| compound | space group | case | functional | remark | result | observed |
|---|---|---|---|---|---|---|
| Ge3 Nb1 Si3 Ta2 | C2, monoclinic | - | PET-OMat-S (machine-learned potential) | - | bulk modulus K 165 GPa | - |
| In1 O3 V1 | R3c, rhombohedral | - | DFT (PBEsol) | - | cell length a 5.295 Å; c-axis lattice parameter 13.67 Å; mass density 6.413 g/cm^3; average distance from each atom to its closest neighbor 2.007 Å; avg. distance from V to its 6 NNs 2.008 Å | - |
| Fe2 S1 Se1 | P4mm, tetragonal | two-dimensional structure, 3-layer stack | DFT-LDA | doubtful | average DOS within approximately ±0.2 eV of the Fermi level 0.629 states/eV per atom | - |
| Cs2 Hg2 S1 Se5 Y2 | Amm2, orthorhombic | - | DFT (PBEsol) | - | me* 0.23 m₀ | - |
| zinc-blende AlAs | F-43m | Zn substituting for Al, 6.25% Zn | DFT (PBE) | - | cell length a 5.734 Å; average nearest-neighbor distance at the 4-coordinate dopant site 2.476 Å; lattice volume change on a per-atom basis -0.103 % | - |
| Ge3 N8 Si2 Sn1 | Pm, monoclinic | neutral Ge vacancy (site 3 of 3), 28-atom supercell, referenced to the pure elements | PET-OMat-S (machine-learned potential) | - | E_f 8.58 eV | - |
| S1 Se1 Sn1 | P3m1, trigonal | Bi substituting for Se, (0001)-oriented, in-plane biaxial strain of -1.2%, 1 of 9 sites doped | PBE+D3(BJ) | doubtful | substitution energy E_sub 1.55 eV | - |
| rhombohedral molybdenum(IV) sulfide | - | two-dimensional structure, 5-layer stack | RPBE | doubtful | VBM depth below vacuum 4.92 eV | MoS2 (2H monolayer, P63/mmc): ionisation energy 6.02 eV (monolayer, UPS) |
| B2NP | R3m | - | DFT (PBEsol) | without LO-TO splitting | highest-frequency Γ mode without LO–TO splitting 987 cm⁻¹ | - |
| Ge1 Si1 Ti2 | P-6m2, hexagonal | As substituting for Ge, doped with 12.5% arsenic | DFT (PBE) | doubtful: the average over energy may be far from the value at the Fermi level itself, and can even change the other way | average DOS within approximately ±0.4 eV of the Fermi level 0.587 states/eV per atom | - |
| Ge3 Si1 Sn2 | P3m1, trigonal | (11-20) slab, H-terminated 4.2 Å slab | rev-vdW-DF2 | doubtful: it includes the strain energy of another functional's geometry | surface energy γ relative to the bulk crystal and gas-phase H2 0.411 J/m² | - |
| La1 Nd1 Te6 | - | neutral Te vacancy (next to 2 Nd and 4 Te) in a sheet, 32-atom supercell | DFT (PBEsol) | doubtful | net μ_spin per cell 12.24 μ_B | - |
| InB2N3 | R-3c | sheet, 1 layer | PBE+D2 | - | electron affinity 2.00 eV | - |
| S2 Se1 Zn3 | Cm, monoclinic | neutral S antisite on the Se site, in-plane biaxial strain of +1.2%, (11-20) orientation (pseudocubic {110}), 24-atom simulation cell | DFT (PBE) | - | avg. 1NN radial relaxation around the defect (+ outward, − inward) -0.077 Å; maximum atomic displacement in the host lattice 0.092 Å | - |
| Hf3 S1 Se5 | R3, rhombohedral | two-dimensional structure, layer number N = 1 | rSCAN | doubtful: it includes the strain energy of another functional's geometry | E_f -1.59 eV/atom | - |
| ZrGe2Si3N8 | Pm | neutral N vacancy (site 7 of 8), 42-atom cell | DFT (PBEsol) | - | avg. 1NN radial relaxation around the defect (+ outward, − inward) -0.107 Å; maximum atomic displacement in the host lattice 0.446 Å | - |
| Cs2IBr | I4/mmm | under -0.8% of biaxial strain in the (001) plane | HSE06@PBE | - | calculated maximum bandgap in the neighbourhood of the Fermi energy 5.324 eV; calculated E_LUMO − E_HOMO 5.324 eV | - |
| Hf1 S8 Ta1 Zr2 | - | Sc substituting for Zr (site 1 of 2) in a sheet, on 1 of 4 sublattice sites | r2SCAN meta-GGA | - | vacuum work function 5.33 eV | - |
| C1 Si3 | Imm2, orthorhombic | (110) slab, d_slab = 9.7 Å | r2SCAN meta-GGA | - | calculated VBM–CBM gap 0.00 eV | - |
| Ge2 Pb1 Si1 | P3m1, trigonal | (11-20) slab, d_slab = 8.3 Å | DFT (PBEsol) | - | electron affinity 4.47 eV | - |
| Sc3Al2InN6 | Cm | - | PET-MAD-S 1.6 (machine-learned potential) | - | E_f -1.49 eV/atom | - |
| Mo1 W1 | Cmme, orthorhombic | - | PET-OMAD-S (machine-learned potential) | - | V/N 15.5 Å³ per atom | - |
| NiSb2 | Pnnm | - | r²SCAN+rVV10 | - | E_f -0.21 eV/atom | formation enthalpy -74.1 kJ/mol (ε) |
| Ge1 Sb2 Se1 Te3 | - | neutral Te antisite on the Se site in a sheet, 28-atom supercell, referenced to the pure elements | PET-MAD-S 1.6 (machine-learned potential) | - | E_f 0.11 eV | - |
| In4GaP3As2 | Cm | neutral In vacancy (next to 3 As and 1 P), 30-atom cell, from the pure elements | PET-OMat-S (machine-learned potential) | - | E_f 3.25 eV | - |
| zinc-blende cuprous chloride | F-43m, cubic | (110) slab, d_slab = 11.2 Å | DFT (PBEsol) | - | electron affinity 3.87 eV | - |
| C5 Si4 Sn1 | R3m, rhombohedral | As substituting for C (site 4 of 5), on 1 of 15 sublattice sites | SevenNet-l3i5 (machine-learned potential) | - | substitution energy E_sub 1.40 eV | - |
| In4AlP3As2 | R3m | (11-20) surface, 6.2 Å film | DFT-LDA | - | electron affinity 4.94 eV | - |
| Ge2 N4 Si1 | I-42d, tetragonal | B substituting for Ge, on 1 of 8 sublattice sites | MACE-MPA-0 (machine-learned potential) | - | substitution energy E_sub -0.23 eV | - |
| Ca1 Cd1 Pb1 | P-62m, hexagonal | (10-10) slab, d_slab = 20.0 Å | DFT (PBEsol) | - | average DOS within approximately ±0.2 eV of the Fermi level 0.306 states/eV per atom | - |
| AgAl | P-6m2 | (11-20) surface, 8.9 Å film | DFT (PBE) | - | vacuum work function 4.08 eV | - |
| Hf1 Mo1 N2 O2 | C2/m, monoclinic | (110) slab, d_slab = 3.7 Å | PET-OMAD-S (machine-learned potential) | doubtful: the cells may differ in a second way, such as a distortion that only some of them made, so their differences needn't come from the stated change | surface energy σ 0.64 J/m² | - |